cubic TaMnCoAl [F-43m], external pressure of 4.5 GPa / WC (remark: doubtful: the gap is so narrow that the bands may be crossed or inverted) / computed E_g 0.14 eV
tetragonal Sc4Au6CuAg [I4mm] / SevenNet-0 (machine-learned potential) / frequency of the lowest Γ-point optical mode (negative values denote imaginary frequencies) 24.95 cm-1
monoclinic Zr6Al2GaN3 [C2/m] / LDA (VWN) / DOS near E_F (about ±0.4 eV) 0.378 states/eV per atom
rutile tin dioxide, under biaxial strain of -3.6% in the (100) plane / r²SCAN-L / elastic strain energy 26.73 meV/atom / average in-plane normal stress (+ tensile, − compressive) -9.572 GPa
GaVO4 [I-4] / DFT (PBEsol) / average electron effective mass 2.35 mₑ
Y3Se2SF3 [R32] / r²SCAN+D3(BJ) / static relative permittivity 17.1
triclinic LiCl2 [P-1] / HSE06 hybrid DFT / computed min. direct gap 4.199 eV
Ag2Al2Se3Te [C2], -3% biaxial strain in the (001) plane / PET-OMAD-S (machine-learned potential) / elastic strain energy 9.590 meV/atom / average in-plane normal stress (+ tensile, − compressive) -1.968 GPa
zinc-blende strontium oxide [F-43m] / mBEEF / computed E_g 3.25 eV [measured: SrO (Fm-3m): band gap 5.7 eV]
tetragonal platinum(II) sulfide, under biaxial strain of -3% in the (100) plane / r2SCAN meta-GGA / average volume per atom 18.0 Å³/atom [measured: unstrained PtS (P42/mmc): volume 18.36 Å³/atom (diffraction)]
tetragonal MgCdZn2Se4 [P-42m] / r2SCAN meta-GGA / cell length a 5.823 angstrom / lattice constant c 5.911 angstrom / crystallographic density D_x 4.833 g/cc / mean nearest-neighbor separation 2.504 angstrom
tetragonal CoPt2Cu [P4/mmm] / HSE06 hybrid DFT / compression modulus 185 GPa